Calculated properties

CrPt5 (Cmmm, no. 65) was studied in MGGAC, where its magnetic moment equals 0.64 μB per atom.
MgPt2Ni (P4/mmm, no. 123) (spins alternating (001) planes) was studied in DFT-HSE06, where its magnetic moment equals 0.00 μB per atom.
In the lab, unstrained Cu2MnSnS4 (I-42m) shows a saturation moment per atom of 0.5875 μB (in a saturating field, 1.4 K, vibrating-sample magnetometry). Within DFT (LDA), stannite copper manganese tin sulfide (+1% uniaxial strain along [001], other dimensions held) is found to have a magnetic moment of 0.60 μB per atom.
Rb2VCl2Br4 (I4/mmm) (spins parallel) was studied in DFT-r2SCAN, where its magnetic moment equals 0.11 μB per atom.
Within DFT-r2SCAN, V2PdPtGe2 (Pmc21) (remark: not the ground state) is found to have a magnetic moment of 0.49 μB per atom.
Within DFT-r2SCAN, GdCu2O4 (I41/a, no. 88) is found to have a magnetic moment of 1.14 μB per atom.
Within PBEsol+SOC, Mn3N (P6322, no. 182) is found to have a magnetic moment of 0.64 μB per atom.
Within rSCAN, HfCrRuAl (F-43m, no. 216) (+0.8% biaxial strain in the (111) plane) is found to have a magnetic moment of 0.75 μB per atom.